| Compound | Space group | System | Method | Remark | Result | expt. |
|---|---|---|---|---|---|---|
| C₇H₃F₂Bi | P2₁/m | - | r2SCAN+D3(BJ) | - | average volume per atom 13 A^3/atom | - |
| W2GaC | R-3m | - | PBEsol | doubtful: the cell is unstable against strain in DFT | elastic modulus C11 121.7 GPa; elastic modulus C12 199.8 GPa; elastic modulus C13 215.2 GPa; elastic modulus C33 370.4 GPa; elastic modulus C44 -155.9 GPa | - |
| Cs6OTe2 | P-3m1 | at 0.5 GPa | DD-r2SCANH | - | calculated E_gap 3.4 eV | - |
| NbNiSi | Imma | - | SevenNet-0 (machine-learned potential) | without LO-TO splitting | highest optical phonon frequency at Γ 408 cm-1 | - |
| YSc₄Ir₅ | P4/mmm | +2.4% biaxial strain in the (001) plane | r2SCAN | doubtful: the k-mesh, or the interpolation on it, may be too coarse | unit cell dimension a 3.254 Å; c-axis lattice parameter 16.68 Å; smallest first-neighbour distance of yttrium 2.983 Å; maximum first-shell bond length around yttrium 3.468 Å; ε_⊥ (normal to the (001) plane) -2.325 % | - |
| Al4BN4Sb | R3m | - | PBEsol | - | DOS within ~0.2 eV of E_F 0.106 states/eV per atom | - |
| Mn3Fe6Ni4Pt2 | P-1 | - | PBEsol | doubtful | average volume per atom 11 A^3/atom | - |
| YRh2AlGe | P4/nmm | - | r2SCAN | - | calculated E_gap 0.0 eV | - |
| ordered HfPtS₁.₅Se₂.₅ | P3m1 | +1% uniaxial strain along [1-100] | HSE06+D3 | - | calculated E_gap 0.8 eV | - |
| cubic antiperovskite Ca₃SnO | - | -0.75% biaxial strain in the (110) plane | HSE06 | - | average volume per atom 22 A^3/atom | unstrained Ca3SnO (Pm-3m): volume 22.59 Å³/atom (diffraction) |
| AgZn₅ | Cmmm | +1.2% biaxial strain in the (001) plane | PET-OMat-S (machine-learned potential) | - | average volume per atom 15 A^3/atom | - |
| TiIrCoRu | F4̄3m | - | MACE-MPA-0 (machine-learned potential) | without LO-TO splitting | highest optical phonon frequency at Γ 157 cm-1 | - |
| MnO | R3̄m | -3.6% biaxial strain in the (0001) plane | rigid-ion Morse (force field) | - | highest zone-center phonon frequency of the computed cell 640.3 cm-1 | - |
| K₅H₄Cl | R3̄m | - | PET-MAD-S 1.6 (machine-learned potential) | - | elastic modulus C44 14.35 GPa; ν_VRH 0.205; v_L (polycrystal) 4.268 km s⁻¹; polycrystalline shear wave velocity 2.599 km s⁻¹; elastic Debye temperature θ_D 295.0 K | - |
| Ti₂CrIr₂NiIn₂ | P4̄m2 | - | r2SCAN | doubtful | lowest zone-centre optic mode frequency (negative when imaginary) 35.33 cm-1 | - |
| ordered In₀.₆Ga₀.₄As₀.₆Sb₀.₄ | I4̄m2 | - | HSE06 | - | calculated E_gap 0.3 eV | - |
| N | Immm | at 6 GPa | rev-vdW-DF2 | - | m_e* 1.26 m₀ | - |
| Hf₇Te | Fm3̄m | - | MACE-MPA-0 (machine-learned potential) | - | formation enthalpy -0.1 eV/atom | - |
| MnCo₂Al₃ | P4/mmm | - | MS-B86bl | - | net spin moment 0.3 μB/atom | - |
| Nd₃Pt₂In₃ | P6̄2m | - | PBEsol | - | formation enthalpy -0.8 eV/atom | - |
| ordered Ga₀.₇₅Al₀.₂₅P₀.₅Sb₀.₂₅As₀.₂₅ | P1 | - | optB88-vdW | - | calculated minimum direct energy gap 0.298 eV | - |
| Sn₂Cr₃S₈ | C2/m | on the lattice of Sn2Cr3Se8 | HSE06 | - | max. atomic spin moment m_s 3.034 Bohr magnetons | - |
| NbCu₇ | Fm3̄m | +1.6% biaxial strain in the (001) plane | PBEsol+DMFT | - | largest long-lived d-shell local moment in the paramagnetic state 1.087 Bohr magnetons; largest instantaneous d-shell magnetic moment 2.038 Bohr magnetons; quasiparticle mass enhancement 1.637 | - |
| Ta₂Ir₅RuAl₄ | I4/mmm | - | MACE-MPA-0 (machine-learned potential) | - | elastic modulus C44 131.5 GPa; ν_VRH 0.290; v_L (polycrystal) 5.422 km s⁻¹; polycrystalline shear wave velocity 2.949 km s⁻¹; elastic Debye temperature θ_D 401.9 K | - |
| BaC₂ | C2/m | - | PBEsol | - | m_e* 0.60 m₀ | - |
| Lu6TaO12 | R-3 | - | MACE-MPA-0 (machine-learned potential) | - | elastic modulus C44 68.62 GPa; ν_VRH 0.306; v_L (polycrystal) 5.069 km s⁻¹; polycrystalline shear wave velocity 2.680 km s⁻¹; elastic Debye temperature θ_D 380.7 K | - |
| YLuNi₂In₄ | Amm2 | - | HSE06 | - | average volume per atom 20 A^3/atom | - |
| Ge₃Sn₄ | R3c | - | TM | - | DOS within ~0.4 eV of E_F 0.437 states/eV per atom | - |
| CaGdPTe | R3m | - | PBEsol | - | density 5.532 g/cm^3; mean nearest-neighbor separation 2.912 Å; unit cell dimension a 4.186 Å; c-axis lattice parameter 21.12 Å; avg. NN distance at the Gd site (6 neighbors) 2.962 Å | - |
| MnRu₄Ge₃ | I4/mmm | - | HSE06 | - | DOS within ~0.4 eV of E_F 0.309 states/eV per atom; max. atomic spin moment m_s 4.091 Bohr magnetons | - |
| YCr2AlO6 | R3 | R3 order with 50% unlike pairs | PBEsol | not the ground state | max. atomic spin moment m_s 2.549 Bohr magnetons; relative energy vs. the R3 ordering with 100% heteroatomic pairs -2.762 meV atom⁻¹ | - |
| YMnC2 | Cmcm | spins parallel | PBEsol | - | calculated E_gap 0.0 eV | - |